Within MACE-MPA-0 (machine-learned potential), Ni3Cu3Sn2 [Amm2] (-1.2% biaxial strain in the (100) plane) is found to have a mean atomic volume of 13.5 Å³ per atom.
Within r²SCAN+rVV10, HfAg3 [Pm-3m] is found to have a mean atomic volume of 18.3 Å³ per atom.
Within LDA, α-SnO [P4/nmm] (+0.8% biaxial strain in the (100) plane) is found to have a mean atomic volume of 16.8 Å³ per atom. As measured, unstrained SnO (P4/nmm) has a volume of 18.13 Å³/atom (296 K, diffraction).
Within LDA, AgAlGe [F-43m] is found to have a mean atomic volume of 18.7 Å³ per atom.
Pb3SnTi2O9 [Cmmm] was studied in PBEsol, where its mean atomic volume equals 12.6 Å³ per atom.
Within r2SCAN, AgCuS [Cmcm] (+2.4% uniaxial strain along [100]) is found to have a mean atomic volume of 18.3 Å³ per atom. Measurements on unstrained AgCuS (Cmcm) find a volume of 18.00 Å³/atom (diffraction).
Within PBEsol, Ni3Ag3Al2 [R3m] (at 20 GPa) is found to have a mean atomic volume of 12.3 Å³ per atom.
Sm2Pt6Ni2P [Amm2] was studied in PBE, where its mean atomic volume equals 17.3 Å³ per atom.
Within r2SCAN, TaGe2 [I4/mmm] (at 3 GPa) is found to have a mean atomic volume of 15.8 Å³ per atom. Experimentally, TaGe2 (P6222) at ambient pressure has a volume of 15.79 Å³/atom (diffraction).
Hf3Ni2Si3 [Cmcm] (+0.8% biaxial strain in the (010) plane) was studied in SevenNet-0 (machine-learned potential), where its mean atomic volume equals 15.4 Å³ per atom. When unstrained Hf3Ni2Si3 (Cmcm) is measured, the volume is 15.35 Å³/atom (diffraction).
SiGe [R-3m] was studied in PET-OMAD-S (machine-learned potential), where its mean atomic volume equals 21.2 Å³ per atom.
Within PW91, Zr2CIn MAX phase [P6_3/mmc] is found to have a mean atomic volume of 18.6 Å³ per atom.
CdPbO2 [P4mm] was studied in rev-vdW-DF2, where its mean atomic volume equals 17.8 Å³ per atom.
TiV2MoN4 [P-3m1] (P-3m1 order with 18% unlike pairs) was studied in PBEsol, where its mean atomic volume equals 9.0 Å³ per atom.
Within PBE+D3(BJ), tetragonal CaO2 [I4/mmm] is found to have a mean atomic volume of 12.2 Å³ per atom.
Mn4SnP10 [R3m] was studied in PBE, where its mean atomic volume equals 18.3 Å³ per atom.
Fe2MnPt3Ni2 [Cmmm] was studied in SevenNet-0 (machine-learned potential), where its mean atomic volume equals 12.9 Å³ per atom.
Within PET-OMat-S (machine-learned potential), HfZrRu3N5 [Imm2] is found to have a mean atomic volume of 10.8 Å³ per atom.
BaLaAlO4 [I4mm] was studied in r²SCAN+rVV10, where its mean atomic volume equals 13.4 Å³ per atom.
Mg4As2S [P4/mmm] was studied in PBEsol, where its mean atomic volume equals 21.6 Å³ per atom.
Pb2Si2Ge3C [Fmm2] was studied in PBE, where its mean atomic volume equals 23.5 Å³ per atom.
Within PET-MAD-S 1.6 (machine-learned potential), Au2Ag3Cu3 [P4mm] is found to have a mean atomic volume of 15.3 Å³ per atom.
Within PBE, HgSO4 [F-43m] (at 2 GPa) is found to have a mean atomic volume of 24.7 Å³ per atom. Measurements on HgSO4 (Pmn21) at ambient pressure find a volume of 12.59 Å³/atom (diffraction).
InGa2N3 [P6_3mc] was studied in PBE, where its mean atomic volume equals 13.2 Å³ per atom.